Simulation summary

[PW91] cubic PbF2(111) surface, 10.4 Å film: theoretical smallest valence-to-conduction band gap at the same k-point = 4.337 eV; vs measured: bulk PbF2 (cubic, Fm-3m): band gap = 5.0 eV
[LDA] WTiO4(010) surface (Cmmm, no. 65), 6.9 Å film: theoretical energy band gap = 0.00 eV
[PBE+D3(BJ)] In3GaSe3S (P3m1, no. 156), neutral S-on-Se antisite defect (site 3 of 3), 32-atom cell, from the pure elements: formation energy E_f = -0.30 eV
[PBE+D3(BJ)] As2Se3 (C2/m, no. 12), 2D slab, 2 layers: valence band maximum below the vacuum level = 5.13 eV
[PBEsol] fcc La(001) surface (Fm-3m, no. 225), 20.4 Å film (remark: doubtful): average DOS within approximately ±0.2 eV of the Fermi level = 1.628 states/eV per atom
[MACE-MPA-0 (machine-learned potential)] TiNbGe2Si2(100) surface (C2, no. 5), 4.3 Å film: surface energy γ = 1.41 J m⁻²
[MEAM (force field)] hcp Y (P63/mmc): atomic volume = 33.2 Å3/atom; vs measured: volume = 33.01 Å³/atom (diffraction)
[vdW-DF-cx] FeVO4 (Cmcm, no. 63), substitutional Sn on the vanadium site, 1 in 6 (remark: not the ground state): total spin magnetic moment of the cell = 27 μB, maximum local spin moment = 3.950 μB
[r²SCAN+SOC] SrCaOsH6 (F-43m, no. 216) (remark: doubtful): hole effective mass mh* harmonically averaged over directions = 7.508 m₀
[PBE+D3(BJ)] NbMoS4 (Pmma, no. 51): formation energy = -1.08 eV atom⁻¹
[r²SCAN+rVV10] SrAl4, (100)-oriented slab, about 11 Å thick, with Sn for the outermost Al: average DOS within approximately ±0.2 eV of the Fermi level = 0.422 states/eV per atom
[PET-MAD-S 1.6 (machine-learned potential)] Ga2AlBAs4 (P3m1, no. 156): atomic volume = 20.5 Å3/atom
[HSE06@PBE] α-quartz SiO2(0001) surface, 7.3 Å film: theoretical energy band gap = 5.52 eV; vs measured: bulk SiO2 (quartz, P3121): band gap = 9.0 eV (approximate)
[PBEsol] InAlPAs (Pmn21): atomic volume = 23.9 Å3/atom
[PBE] Ga3PAs2(11-20) surface (P3m1, no. 156), 7.9 Å film (remark: doubtful: it includes the strain energy of another functional's geometry): surface energy γ = 0.61 J m⁻²
[HSE06@PBE] zinc-blende InP(110) surface, 6.3 Å film: theoretical smallest valence-to-conduction band gap at the same k-point = 1.783 eV; vs measured: bulk InP (zinc blende, F-43m): band gap = 1.34 eV (300 K)